r2SCAN+rVV10 run on NiAu2As2 in P-3m1 finished: ΔEf = 0.09 eV/atom
rev-vdW-DF2 run on trigonal Rb2KI2 in P3m1 finished: ΔEf = -1.20 eV/atom
r²SCAN run on tetragonal MgMn2Ga in I4/mmm finished: ΔEf = -0.07 eV/atom
r2SCAN+U run on monoclinic Cu4ZnMn2O8Te in C2/m finished: ΔEf = -1.23 eV/atom
r2SCAN+rVV10 run on orthorhombic Y2GaP3 in Imm2 finished: ΔEf = -1.37 eV/atom
r2SCAN+rVV10 run on triclinic AlBSF4 in P-1 finished: ΔEf = -2.88 eV/atom
r2SCAN+rVV10 run on trigonal MgAl2Se4 in P-3m1 finished: ΔEf = -1.13 eV/atom
r²SCAN run on trigonal Sr2ZnTl2Sn in P3m1 finished: ΔEf = -0.48 eV/atom
r²SCAN run on hexagonal Si3As2 in P6_3/mmc finished: ΔEf = -0.07 eV/atom
r²SCAN run on trigonal MgBe8C3N2 in P-3m1 finished: ΔEf = -0.61 eV/atom
r2SCAN+U run on tetragonal Ti3Tc2O10 in I4_1md finished: ΔEf = -2.68 eV/atom
r²SCAN run on Ca2TaTe4 in P-1 finished: ΔEf = -1.23 eV/atom
r2SCAN+rVV10 run on monoclinic ZrWS5 in P2_1/m finished: ΔEf = -1.09 eV/atom
r2SCAN+rVV10 run on trigonal SbAsSe3 in P3_1 finished: ΔEf = -0.16 eV/atom
r2SCAN+rVV10 run on Nd2Pd3Sb4 in Pnma finished: ΔEf = -0.90 eV/atom
r2SCAN+U run on cubic CaCu3Al2Os2O12 in Pn-3 finished: ΔEf = -1.90 eV/atom
r2SCAN+rVV10 run on hexagonal Nb3MnP4 in P6_3/mmc finished: ΔEf = -0.98 eV/atom
r²SCAN run on orthorhombic Sr2Mo2O5 in Cmcm finished: ΔEf = -2.50 eV/atom
r²SCAN run on cubic Mo26Si in Im-3m, no spin finished: ΔEf = -0.02 eV/atom
r2SCAN+rVV10 run on triclinic Cu3ScO3 in P-1 finished: ΔEf = -1.66 eV/atom
HSE06 run on tetragonal germanium disulfide in I4_1 finished: ΔEf = -0.36 eV/atom; vs observed: GeS2 (P21/c): formation enthalpy = -125 kJ/mol (at 298 K, by fluorine bomb calorimetry)
r²SCAN run on tetragonal Mn5Pd2Au in P4/mmm finished: ΔEf = -0.35 eV/atom
r²SCAN run on cubic Y2TiAl in Fm-3m finished: ΔEf = -0.15 eV/atom
HSE06 run on orthorhombic barium cuprate in Cmcm finished: ΔEf = -1.71 eV/atom